Computed values

## ordered MoTe$_{1.5}$Se$_{0.5}$ (No. 194)
r2SCAN+rVV10 results
volume: 24.5 Å³/atom

## ordered Ge$_{0.1}$Si$_{0.9}$ (No. 166)
HSE06+D3 results
volume: 19.8 Å³/atom

## Ir-Pt-Cu-Au compound IrPt$_{20}$Cu$_{7}$Au$_{4}$ (No. 123)
r2SCAN results
volume: 14.8 Å³/atom

## TiPd (Pnma)
r2SCAN results
volume: 15.6 Å³/atom
observed: TiPd (Pm-3m): volume 16.08 Å³/atom (diffraction)

## BaPtGa (P-6m2)
r2SCAN results
volume: 26.7 Å³/atom

## cesium thallium telluride CsTlTe (No. 62)
r2SCAN results
volume: 44.0 Å³/atom

## molybdenum nitride MoN$_{2}$ (No. 227)
r2SCAN+rVV10 results
volume: 25.4 Å³/atom

## titanium molybdenum carbide TiMo$_{3}$C$_{3}$ (No. 221)
r2SCAN results
volume: 11.2 Å³/atom